Benchmark for CoHPO3·H2O (Pca21)

Volume. Calculations give 9.72 Å³/atom with r2SCAN+rVV10 and 9.78 Å³/atom with r2SCAN+U+rVV10. Measurements give 10.02 Å³/atom (diffraction).